{"compound": "AgInSTe", "space_group": "R3m", "method": "SevenNet-l3i5 (machine-learned potential)", "atomic volume [Å³ per atom]": 24.0}
{"compound": "ordered Si0.875Ge0.125", "space_group": "P-43m, No. 215", "method": "r²SCAN", "atomic volume [Å³ per atom]": 20.5}
{"compound": "yttrium nickel borocarbide", "space_group": "I4/mmm, No. 139", "method": "GGA-PBE", "atomic volume [Å³ per atom]": 10.9}
{"compound": "ordered Cd0.5Zn0.5S", "space_group": "P3m1, No. 156", "method": "GGA-PBEsol", "atomic volume [Å³ per atom]": 21.9}
{"compound": "aluminum chloride", "space_group": "C2/m, No. 12", "method": "PET-OMat-S+D3(BJ) (machine-learned potential)", "atomic volume [Å³ per atom]": 22.3, "experiment": "volume 22.09 Å³/atom (diffraction)"}
{"compound": "ordered FeS0.25Te0.75", "space_group": "Fmm2, No. 42", "method": "GGA-PBE", "atomic volume [Å³ per atom]": 22.2}
{"compound": "Rb2LiInCl6", "space_group": "R-3m, No. 166", "method": "SevenNet-0 (machine-learned potential)", "atomic volume [Å³ per atom]": 28.1}
{"compound": "Zn2SeTe", "space_group": "P3m1", "method": "GGA-PBE", "atomic volume [Å³ per atom]": 26.5}